Calculated properties

Within MACE-MPA-0 (machine-learned potential), hexagonal HfTa5N6 [P-6m2, no. 187] is found to have a cell volume per atom of 10.9 Å^3/atom.

Within DFT (PBE), orthorhombic Ru2PAs [Pmc21, no. 26] is found to have a distance from Ru to its farthest first-shell neighbor of 2.580 angstrom.

Ag2NiSn [F-43m] (-1.5% uniaxial strain along [001]) was studied in DFT (PBEsol), where its cell volume per atom equals 16.0 Å^3/atom.

wurtzite InAs [P63mc] was studied in GFN1-xTB (tight binding), where its bulk modulus B0 equals 53 GPa. As measured, InAs (phase not stated) has a bulk modulus of 57.9 GPa (293 K, from single-crystal elastic constants).

monoclinic HfSiO4 [P21, no. 4] was studied in DFT (PBEsol), where its cell volume per atom equals 23.0 Å^3/atom. In experiments on HfSiO4 (I41/amd), the volume is 10.73 Å³/atom (diffraction).

Within BLYP, orthorhombic W2SO9 [Cmmm, no. 65] (3 GPa) is found to have a N(E) within ~0.4 eV of EF of 0.237 states/eV per atom.

tetragonal MoHfCN [P4/mmm, no. 123] was studied in DFT (PBEsol), where its volumetric mass density equals 11.43 g/cm3, its mean distance to the closest neighbouring atom equals 2.176 angstrom, its a equals 3.167 angstrom, its c equals 4.352 angstrom and its average of the 6 shortest interatomic distances from the Mo site equals 2.218 angstrom.

Within DFT (PBEsol), cubic AlIn3N4 [P-43m, no. 215] is found to have a cell volume per atom of 14.3 Å^3/atom.

Within DFT (r2SCAN), GeSiO4 [P63] (at 6 GPa) is found to have a hole effective mass (harmonic mean over directions) of 1.937 m_0.

tetragonal MgSn3O4 [P4mm, no. 99] (at the lattice parameters of CdSn3O4) was studied in DFT (LDA), where its hole effective mass (harmonic mean over directions) equals 1.167 m_0.

hexagonal WMoCo6 [P-6m2, no. 187] (-1% axial strain in the [11-20] direction) was studied in DFT (PBE), where its a equals 5.102 angstrom, its c equals 4.096 angstrom, its volumetric mass density equals 11.47 g/cm3, its mean distance to the closest neighbouring atom equals 2.481 angstrom, its minimum first-shell coordination distance d_min of Co equals 2.452 angstrom and its distance from Co to its farthest first-shell neighbor equals 2.630 angstrom.

orthorhombic ScSn2BiO6 [Amm2, no. 38] was studied in LAK, where its N(E) within ~0.2 eV of EF equals 0.412 states/eV per atom.